Calculated properties

| Formula | Space group | Case | experimental value | Theory | Volume [Å³ per atom] |
|---|---|---|---|---|---|
| Mn3Sn | P63/mmc, No. 194 | spins alternating (0001) planes | - | AM05 | 13.2 |
| BaSrO2 | P4/mmm | - | - | DFT-r2SCAN | 19.7 |
| CuCo7 | P4/mmm | -1.5% biaxial strain in the (001) plane | - | MEAM (force field) | 11.0 |
| Ti3Co3Cu2Al4 | C222, No. 21 | - | - | DFT-PBEsol | 13.2 |
| copper monochloride (CuCl) | Fm-3m, No. 225 | - | CuCl (P63mc): volume 21.25 Å³/atom (diffraction) | CHGNet 0.3.0 (machine-learned potential) | 16.7 |
| Ni2In3 | P-3m1, No. 164 | - | volume 17.65 Å³/atom (diffraction) | MS2 | 17.3 |
| SrPbTiSnO6 | Pmm2, No. 25 | - | - | DFT (LDA) | 12.5 |
| hafnium(IV) sulfide (HfS2) | Fm-3m, No. 225 | - | - | DFT-PBE | 20.1 |
| In2GaAlSb4 | Pm | +0.8% biaxial strain in the (100) plane | - | PET-OMAD-S (machine-learned potential) | 31.8 |
| Ga2AsCl | Pmn21, No. 31 | +1% biaxial strain in the (001) plane | - | PET-MAD-S 1.6 (machine-learned potential) | 27.0 |
| Os3Si | Fm-3m, No. 225 | - | - | PET-OMat-S (machine-learned potential) | 14.2 |
| Zn2As2O7 | C2/m | -1% biaxial strain in the (010) plane | unstrained Zn2As2O7 (C2/c): volume 12.13 Å³/atom (240 K, diffraction) | DFT-r2SCAN | 11.8 |